formula, space group, case, theory, remark, highest phonon wavenumber at q = 0 (without LO–TO splitting) [cm⁻¹], lab value
alpha-GeSe, Pnma, -1.5% biaxial strain in the (001) plane, r2SCAN+rVV10, without LO-TO splitting, 240, "unstrained GeSe (gamma, hexagonal layered, P63mc): highest zone-centre phonon 269 cm⁻¹ (Raman spectroscopy)"
InLiSeSnTe₃, "P1, #1", -, DFT-PBEsol, without LO-TO splitting, 328, -
InNTi₃, "Pm3̄m, #221", "+4.5% uniaxial strain along [001], other dimensions held", SG4, without LO-TO splitting, 579, -
KMg₄Sb₃, "R3̄m, #166", +1% biaxial strain in the (0001) plane, DFT-PBEsol, without LO-TO splitting, 302, -
ZnAl₂Te₄ (zinc aluminum telluride), "Fd3̄m, #227", -, DFT-PBEsol, without LO-TO splitting, 330, -
Sc3ZnGa2, P4/mmm, -, DFT-PBEsol, without LO-TO splitting, 232, -
MgScTiCSn, Pmmm, -, HSE03, without LO-TO splitting, 605, -
wurtzite indium phosphide, -, -, DFT-HSE06, without LO-TO splitting, 336, "InP (zincblende, F-43m): highest zone-centre phonon 308.2 cm⁻¹ (4.2 K, quoted from earlier work)"
AuHfIn, "F4̄3m, #216", -, DFT-PBEsol, without LO-TO splitting, 163, -
GeMg₂Se₆Si, "R3, #146", -, PET-OMAD-S (machine-learned potential), without LO-TO splitting, 342, -
La2PTe, R-3m, -, DFT-r2SCAN, without LO-TO splitting, 249, -
Ba₃Nb₂O₉Sr, "P3̄m1, #164", -1.2% biaxial strain in the (0001) plane, DFT-PBEsol, without LO-TO splitting, 825, -